Simulation summary

Q: What does PET-OMat-S (machine-learned potential) give for TaMnNi₅Rh intermetallic (No. 47) (-0.8% uniaxial strain parallel to [010])?
A: The V/N is 12 Å3/atom.

Task: estimate the TM result for Sc₂SiSe (No. 166).
Answer: V/N 20 Å3/atom

Task: estimate the MACE-MPA-0 (machine-learned potential) result for Sc2GeTe (P3m1).
Answer: V/N 24 Å3/atom

Task: estimate the CHGNet 0.3.0 (machine-learned potential) result for hafnium titanium nickel antimonide (Hf₂Ti₄NiSb) (No. 6) ((100) in-plane biaxial strain of +1.6%).
Answer: V/N 18 Å3/atom

Task: estimate the PET-OMat-S (machine-learned potential) result for Ti2W2AgCu5 (P4mm).
Answer: V/N 14 Å3/atom

Task: estimate the r2SCAN result for lithium barium copper arsenide (LiBa₂CuAs₂) (No. 187).
Answer: V/N 26 Å3/atom

Q: What does r2SCAN give for titanium selenide (Ti₃Se₅) (No. 15) (+2.4% uniaxial strain parallel to [010])?
A: The V/N is 21 Å3/atom.

Q: What does PET-OMat-S (machine-learned potential) give for Pd2Cu2Sn (C2/m)?
A: The V/N is 15 Å3/atom.

Task: estimate the PET-OMat-S (machine-learned potential) result for AlMn intermetallic (No. 123) ((001) in-plane biaxial strain of +2.4%) (remark: not the ground state; doubtful: it relaxed to a cell whose proportions differ from the given one's by over 8%).
Answer: V/N 14 Å3/atom

Task: estimate the optB88-vdW result for manganese phosphide (MnP₂) (No. 191) (remark: not the ground state; doubtful: this method may have relaxed the cell to another structure than the given one).
Answer: V/N 15 Å3/atom

Q: What does r2SCAN+D3(BJ) give for tantalum telluride (Ta₂Te₃) (No. 12) ((001) in-plane biaxial strain of -0.5%)?
A: The V/N is 26 Å3/atom.
When unstrained Ta2Te3 (C2/m) is measured, the volume is 25.83 Å³/atom (diffraction).

Q: What does r2SCAN give for Tl₂Ni₃SeS (No. 160)?
A: The V/N is 18 Å3/atom.

Task: estimate the mBEEF result for InAl5P3Sb3 (P3m1) (-0.8% biaxial strain in the (0001) plane).
Answer: V/N 25 Å3/atom

Q: What does rev-vdW-DF2 give for Nb₂CSTe (No. 156)?
A: The V/N is 18 Å3/atom.

Q: What does r2SCAN+D3(BJ) give for C₆H₈As₂O₄S (No. 11)?
A: The V/N is 14 Å3/atom.

Q: What does r2SCAN give for Cu₄CoAl₅ intermetallic (No. 123)?
A: The V/N is 13 Å3/atom.

Task: estimate the r2SCAN result for V2NbGa2 (P4/mbm).
Answer: V/N 15 Å3/atom

Task: estimate the r2SCAN+D3(BJ)-ATM+SOC result for TaWSSe3 (P-3m1).
Answer: V/N 21 Å3/atom

Task: estimate the r2SCAN+rVV10 result for C₆H₆N₂O₅ (No. 14).
Answer: V/N 10 Å3/atom
Measurements on it find a volume of 10.14 Å³/atom (150 K, diffraction).

Q: What does MACE-MPA-0 (machine-learned potential) give for hafnium silver zinc fluoride (Hf₂Ag₂ZnF₁₄) (No. 12) (at 2.5 GPa)?
A: The V/N is 14 Å3/atom.

Q: What does PET-OMAD-S (machine-learned potential) give for sodium beryllium arsenide (NaBeAs) (No. 194) ((101̄0) in-plane biaxial strain of +1%)?
A: The V/N is 19 Å3/atom.
When unstrained NaBeAs (P63/mmc) is measured, the volume is 18.85 Å³/atom (diffraction).

Task: estimate the MACE-MPA-0 (machine-learned potential) result for NbWMo (P3m1) (at 16 GPa).
Answer: V/N 16 Å3/atom

Q: What does PBEsol give for Hf4C3S (Cmmm)?
A: The V/N is 13 Å3/atom.

Task: estimate the PBEsol result for NbRuCo intermetallic (No. 194).
Answer: V/N 13 Å3/atom

Task: estimate the rev-vdW-DF2 result for As2SO2 (P1) (P1 order with 56% unlike pairs).
Answer: V/N 20 Å3/atom

Task: estimate the CHGNet 0.3.0 (machine-learned potential) result for CoCu₅Pd₃ intermetallic (No. 44).
Answer: V/N 13 Å3/atom

Q: What does PET-OMat-S (machine-learned potential) give for BaCaRh₄In₂ intermetallic (No. 10) ((001) in-plane biaxial strain of +1.2%)?
A: The V/N is 25 Å3/atom.

Task: estimate the MACE-MPA-0 (machine-learned potential) result for Al₃NiLuLa₂Ge₂ (No. 38).
Answer: V/N 21 Å3/atom

Q: What does PBEsol+D3 give for SiBr₃ (No. 148)?
A: The V/N is 31 Å3/atom.
As measured, SiBr3 (C2/m) has a volume of 33.76 Å³/atom (173 K, diffraction).

Task: estimate the PBEsol result for CdPbSTe (No. 119).
Answer: V/N 27 Å3/atom

Task: estimate the PET-OMat-S (machine-learned potential) result for Mg2Hf2SbAs (Cmcm).
Answer: V/N 22 Å3/atom

Task: estimate the r2SCAN+D3(BJ) result for CH₃F₂NOS (No. 2) ((100) in-plane biaxial strain of -2%).
Answer: V/N 11 Å3/atom